DFT results

At the isotropic Eliashberg theory in PBEsol level, cubic Al2Co (Fm-3m, #225) shows an isotropic Eliashberg Tc of 0.2 K. According to isotropic Eliashberg theory in PBEsol, cubic AcN3Re (Pm-3m, #221) has an isotropic Eliashberg Tc of 3.3 K. According to isotropic Eliashberg theory in PBEsol, hexagonal BaCuGe (P-6m2, #187) has an isotropic Eliashberg Tc of 1.7 K. According to isotropic Eliashberg theory in PBEsol, orthorhombic AlBe2Pd2Sc (Cmmm, #65) has an isotropic Eliashberg Tc of 3.7 K. According to isotropic Eliashberg theory in PBEsol, cubic IrPSr (P213, #198) has an isotropic Eliashberg Tc of 0.0 K. According to isotropic Eliashberg theory in PBEsol, tetragonal Al3GeRe2 (P4mm, #99) has an isotropic Eliashberg Tc of 9.6 K. At the isotropic Eliashberg theory in PBEsol level, hexagonal ReRu3Y2 (P63/mmc, #194) shows an isotropic Eliashberg Tc of 7.4 K. According to isotropic Eliashberg theory in PBEsol, cubic AlAu2Sc (Fm-3m, #225) has an isotropic Eliashberg Tc of 4.4 K. Experiment gives it a superconducting temperature of 4.95 K (from the heat capacity, on a polycrystal). At the isotropic Eliashberg theory in PBEsol level, Pd2AgH2 (P-3m1) shows an isotropic Eliashberg Tc of 0.0 K. According to isotropic Eliashberg theory in PBEsol, tetragonal PdTl2 (I4/mcm, #140) has an isotropic Eliashberg Tc of 0.8 K. Measurements on PdTl2 (I4/mcm) find a superconducting temperature of 1.32 K (C16). At the isotropic Eliashberg theory in PBEsol level, tetragonal Na2SrZn (P4mm, #99) shows an isotropic Eliashberg Tc of 0.0 K. According to isotropic Eliashberg theory in PBEsol, A15 GeMo3 has an isotropic Eliashberg Tc of 1.0 K. In the lab, GeMo3 (Pm-3n) shows a superconducting temperature of 1.43 K. At the isotropic Eliashberg theory in PBEsol level, CaOsB (P4/nmm) shows an isotropic Eliashberg Tc of 0.4 K. According to isotropic Eliashberg theory in PBEsol, hexagonal ScSe (P63/mmc, #194) has an isotropic Eliashberg Tc of 0.0 K. At the isotropic Eliashberg theory in PBEsol level, orthorhombic BBeHf (Pmmm, #47) shows an isotropic Eliashberg Tc of 1.3 K. At the isotropic Eliashberg theory in PBEsol level, hexagonal BaCuSi (P-6m2, #187) shows an isotropic Eliashberg Tc of 1.3 K. According to isotropic Eliashberg theory in PBEsol, Ba2CuS2Cl2 (I4/mmm) has an isotropic Eliashberg Tc of 0.0 K. According to isotropic Eliashberg theory in r2SCAN, NiAs-type ILa has an isotropic Eliashberg Tc of 0.0 K. According to isotropic Eliashberg theory in PBEsol, tetragonal BaP2Sn2Sr (P4mm, #99) has an isotropic Eliashberg Tc of 1.0 K. At the isotropic Eliashberg theory in r2SCAN level, hexagonal Pb3SZr5 (P63/mcm, #193) shows an isotropic Eliashberg Tc of 0.0 K. According to isotropic Eliashberg theory in PBEsol, rhombohedral C2TiW (R-3m, #166) has an isotropic Eliashberg Tc of 8.2 K. According to isotropic Eliashberg theory in PBEsol, Ra3Ba (Pm-3m) has an isotropic Eliashberg Tc of 0.0 K. At the isotropic Eliashberg theory in PBEsol level, orthorhombic BaIn2La (Cmmm, #65) shows an isotropic Eliashberg Tc of 1.2 K. According to isotropic Eliashberg theory in r2SCAN, gamma-HTi (P42/mmc, #131) has an isotropic Eliashberg Tc of 0.0 K.